Computed values

| Formula | Symmetry | Case | Functional | Remark | Result | observed |
|---|---|---|---|---|---|---|
| tetragonal InBi | P4/nmm, #129 | - | GGA-PBE | - | lattice constant a 4.961 Å; c lattice constant 5.087 Å; D$_{calc}$ 8.589 g/cm³; mean nearest-neighbour distance 3.158 Å; minimum nearest-neighbour distance 3.158 Å | a = 5, c = 4.77 Å (PH4I type (B10)) |
| infinite-layer CaCuO$_2$ | - | Y$_{Ca}$ defect, 1 out of 8 | GGA-PBE | - | lattice constant a 3.897 Å; c lattice constant 3.195 Å; avg. dopant–NN distance (8 neighbors) 2.430 Å; relative variation of the volume per atom 0.272 % | - |
| orthorhombic ordered Si$_{0.5}$Ge$_{0.25}$Sn$_{0.25}$ | Pmm2, #25 | - | GGA-PBEsol | - | lattice constant a 4.054 Å; unit-cell parameter b 4.076 Å; c lattice constant 5.782 Å | - |
| ferroelectric LiNbO3 | R3c | Pb substituting for Li, 1 in 8 | GGA-PBE | - | lattice constant a 5.335 Å; c lattice constant 13.95 Å; avg. dopant–NN distance (6 neighbors) 2.522 Å; relative variation of the volume per atom 5.424 % | - |
| rhombohedral GeSb$_2$Te$_4$ | R$\bar{3}$m, #166 | - | GGA-PBEsol | - | lattice constant a 4.247 Å; c lattice constant 38.79 Å; D$_{calc}$ 6.797 g/cm³; mean nearest-neighbour distance 2.980 Å; minimum nearest-neighbour distance 2.932 Å | a = 4.24, c = 41.125 Å (stable, layered), density = 6.467 g/cm³ (stable, layered, calculated from lattice parameters) |
| hexagonal PrHg$_2$ | P6/mmm, #191 | - | GGA-PBE | not the ground state | lattice constant a 5.141 Å; c lattice constant 3.376 Å; D$_{calc}$ 11.65 g/cm³; mean nearest-neighbour distance 3.104 Å; minimum nearest-neighbour distance 2.968 Å | - |
| β-GaAlO$_3$ | - | N$_{O}$ defect (next to 3 Al and 1 Ga), x_N = 8.33% | GGA-PBE | - | lattice constant a 12.28 Å; unit-cell parameter b 3.005 Å; c lattice constant 5.808 Å; avg. dopant–NN distance (4 neighbors) 2.019 Å; relative variation of the volume per atom 1.499 % | - |
| monoclinic SnGe$_3$SSe$_3$ | Pm, #6 | - | rVV10 | - | lattice constant a 4.479 Å; unit-cell parameter b 3.974 Å; c lattice constant 11.31 Å; D$_{calc}$ 4.994 g/cm³; mean nearest-neighbour distance 2.591 Å; average distance between S and its 3 nearest neighbours 2.620 Å | - |
| tetragonal ThSiS | I4/mmm, #139 | O$_{S}$ defect, 1 out of 10 | r²SCAN | - | lattice constant a 3.866 Å; c lattice constant 17.30 Å; avg. dopant–NN distance (5 neighbors) 2.813 Å; relative variation of the volume per atom -1.893 % | - |
| In4TeSeS2 | P3m1 | As_{Se}, biaxially strained by -1.5% in the ordered crystal's own (0001) plane, 1 out of 4 | PBE+D3(BJ) | - | lattice constant a 3.976 Å; c lattice constant 16.49 Å; avg. dopant–NN distance (3 neighbors) 2.586 Å; relative variation of the volume per atom -1.441 % | - |
| hexagonal VGe$_2$ | P6$_2$22, #180 | - | GGA-PBEsol | - | lattice constant a 4.758 Å; c lattice constant 6.557 Å; D$_{calc}$ 7.602 g/cm³; mean nearest-neighbour distance 2.581 Å; minimum nearest-neighbour distance 2.580 Å | a = 4.806, c = 6.634 Å (C40 (CrSi2 type), metastable, synthesized at high pressure, X-ray powder diffraction) |
| B20 CoGe | P213 | Ga substituting for Ge, 1 in 16 | GGA-PBEsol | - | lattice constant a 4.568 Å; avg. dopant–NN distance (13 neighbors) 2.631 Å; relative variation of the volume per atom -0.024 % | - |
| rhombohedral InPbTe$_2$ | R$\bar{3}$m, #166 | Zn$_{In}$ defect, 1 out of 7 | GGA-PBE | - | lattice constant a 4.481 Å; c lattice constant 22.52 Å; avg. dopant–NN distance (6 neighbors) 2.975 Å; relative variation of the volume per atom -1.797 % | - |
| La2Ti2SiO9 | C2/m | Y substituting for La (7-fold site), 1 in 4 | r²SCAN | - | lattice constant a 16.81 Å; unit-cell parameter b 5.740 Å; c lattice constant 7.580 Å; avg. dopant–NN distance (7 neighbors) 2.423 Å; relative variation of the volume per atom -2.194 % | - |
| arsenopyrite (FeAsS) | - | - | GGA-PBEsol | - | lattice constant a 5.655 Å; unit-cell parameter b 5.587 Å; c lattice constant 5.678 Å; lattice angle β of the conventional cell 112.2 deg | a = 5.761, b = 5.684, c = 5.767 Å (single crystal, 298 K, single-crystal X-ray diffraction, on the paper's own axes) |
| orthorhombic SrTiO$_3$ | Amm2, #38 | - | GGA-PBEsol | - | lattice constant a 3.893 Å; unit-cell parameter b 5.514 Å; c lattice constant 5.518 Å | - |
| powellite (CaMoO$_4$) | - | - | GGA-PBEsol | - | lattice constant a 5.210 Å; c lattice constant 11.31 Å; D$_{calc}$ 4.329 g/cm³; mean nearest-neighbour distance 1.887 Å; minimum nearest-neighbour distance 1.780 Å | a = 5.226, c = 11.43 Å (scheelite, 298 K, X-ray diffraction), density = 4.26 g/cm³ (powellite) |
| rhombohedral IrCoSi$_4$ | R$\bar{3}$m, #166 | - | GGA-PBE | - | lattice constant a 3.885 Å; c lattice constant 19.55 Å; D$_{calc}$ 7.087 g/cm³; mean nearest-neighbour distance 2.334 Å; minimum nearest-neighbour distance 2.279 Å | - |
| TiCoSi | Pnma | - | GGA-PBEsol | - | lattice constant a 6.054 Å; unit-cell parameter b 3.673 Å; c lattice constant 6.812 Å; D$_{calc}$ 5.915 g/cm³; mean nearest-neighbour distance 2.369 Å; minimum nearest-neighbour distance 2.260 Å | a = 6.1 Å (powder, Guinier X-ray diffraction, on the paper's own axes) |
| rhombohedral La$_2$NP | R$\bar{3}$m, #166 | C$_{N}$ defect, +1% biaxial strain in the (0001) plane (cubic {111}), 1 in 7 substituted | GGA-PBE | - | lattice constant a 4.025 Å; c lattice constant 19.88 Å; avg. dopant–NN distance (6 neighbors) 2.785 Å; relative variation of the volume per atom 0.510 % | - |
| monoclinic ordered PbS$_{0.5}$Se$_{0.5}$ | P2/m, #10 | - | GGA-PBEsol | - | lattice constant a 7.350 Å; unit-cell parameter b 4.244 Å; c lattice constant 10.40 Å | - |
| beta-SiC | - | P$_{C}$ defect, 1 out of 16 | GGA-PBEsol | - | lattice constant a 4.406 Å; avg. dopant–NN distance (4 neighbors) 2.169 Å; relative variation of the volume per atom 3.443 % | - |
| cubic ordered AlAs$_{0.75}$P$_{0.25}$ | P$\bar{4}$3m, #215 | Zn$_{Al}$ defect, 1 out of 16 | r²SCAN | - | lattice constant a 5.622 Å; avg. dopant–NN distance (4 neighbors) 2.433 Å; relative variation of the volume per atom -0.129 % | - |
| rhombohedral PdCoOS | R3m, #160 | N$_{O}$ defect, 1 out of 7 | GGA-PBEsol | - | lattice constant a 3.008 Å; c lattice constant 19.12 Å; avg. dopant–NN distance (4 neighbors) 1.906 Å; relative variation of the volume per atom -0.367 % | - |
| monoclinic YSc$_6$N$_7$ | C2/m, #12 | - | r²SCAN | - | lattice constant a 14.09 Å; unit-cell parameter b 3.230 Å; c lattice constant 7.921 Å; lattice angle β of the conventional cell 112.0 deg | - |
| cubic Hg$_3$Te$_2$Br$_2$ | I2$_1$3, #199 | S$_{Te}$ defect, 1 out of 8 | GGA-PBEsol | - | lattice constant a 9.578 Å; avg. dopant–NN distance (3 neighbors) 2.435 Å; relative variation of the volume per atom -1.246 % | - |
| trigonal ordered Si$_{0.125}$Ge$_{0.875}$ | P3m1, #156 | - | GGA-PBEsol | - | lattice constant a 3.990 Å; c lattice constant 13.08 Å | - |
| orthorhombic Fe$_3$CoB$_2$ | Fmm2, #42 | +1.6% biaxial strain in the (010) plane, {110} in the parent tetragonal cell | DFT-LDA | - | lattice constant a 4.154 Å; unit-cell parameter b 6.845 Å; c lattice constant 7.113 Å | - |
| tetragonal ScTaO$_4$ | I$\bar{4}$m2, #119 | - | r²SCAN | - | lattice constant a 3.933 Å; c lattice constant 10.28 Å; D$_{calc}$ 6.057 g/cm³; mean nearest-neighbour distance 1.994 Å; average distance between Ta and its 6 nearest neighbours 1.987 Å | - |
| rhombohedral ordered Sn$_{0.25}$Si$_{0.25}$Ge$_{0.5}$ | R3m, #160 | - | GGA-PBEsol | - | lattice constant a 4.118 Å; c lattice constant 40.52 Å | - |
| Nb2WCN2 | No. 38 | - | GGA-PBEsol | - | lattice constant a 2.848 Å; unit-cell parameter b 2.936 Å; c lattice constant 15.21 Å | - |
| W | Im-3m | Ni substituting for W, 1 in 32 | GGA-PBEsol | - | lattice constant a 3.146 Å; avg. dopant–NN distance (8 neighbors) 2.718 Å; relative variation of the volume per atom -0.771 % | - |